Simulation summary

With PBEsol, we obtain for Mg$_2$CuIn [P4/mmm] a shear modulus of elasticity of 23 GPa and a modulus of elasticity of 60 GPa.
Calculations on rhombohedral BiAlO$_3$ [R3c] with r2SCAN yield a shear modulus of elasticity of 72 GPa and a modulus of elasticity of 183 GPa.
With r²SCAN+U, we obtain for Li$_3$Cr(PO$_4$)$_2$ [C2/m] a shear modulus of elasticity of 63 GPa and a modulus of elasticity of 158 GPa.
Calculations on Ru$_3$Ge$_4$As$_3$ [Im$\bar{3}$m] with r2SCAN yield a shear modulus of elasticity of 107 GPa and a modulus of elasticity of 261 GPa.
Calculations on MgNb$_6$O$_{16}$ [P$\bar{1}$] with PBEsol yield a shear modulus of elasticity of 69 GPa and a modulus of elasticity of 178 GPa.
Calculations on Ra3TeO6 [P21/c] with r2SCAN yield a shear modulus of elasticity of 30 GPa and a modulus of elasticity of 81 GPa.
Calculations on MgPd$_5$S [P4/mmm] with r2SCAN yield a shear modulus of elasticity of 50 GPa and a modulus of elasticity of 134 GPa.
With r²SCAN+rVV10, we obtain for NaCd$_2$AlTe$_4$ [Pmn2$_1$] a shear modulus of elasticity of 10 GPa and a modulus of elasticity of 27 GPa.
When Hf0.5Zr0.5B2 (alloy, P6/mmm) is measured, the Young's modulus is 528.2 GPa (98% dense, micro-indentation). With r2SCAN, we obtain for ordered Hf$_{0.5}$Zr$_{0.5}$B$_2$ [P6/mmm] a shear modulus of elasticity of 247 GPa and a modulus of elasticity of 557 GPa.
Calculations on Li$_2$NiSi [F$\bar{4}$3m] with r2SCAN yield a shear modulus of elasticity of 58 GPa and a modulus of elasticity of 144 GPa.
With r2SCAN, we obtain for SrGa$_2$Al$_3$TaO$_{11}$ [P6$_3$mc] a shear modulus of elasticity of 73.8 GPa and a modulus of elasticity of 193 GPa.
In the lab, TaC (B1, Fm-3m) shows a shear modulus of 220 GPa (300 K). In the lab, TaC (Fm-3m) shows a Young's modulus of 560 GPa. With r2SCAN, we obtain for TaC [P6$_3$/mmc] a shear modulus of elasticity of 223 GPa and a modulus of elasticity of 547 GPa.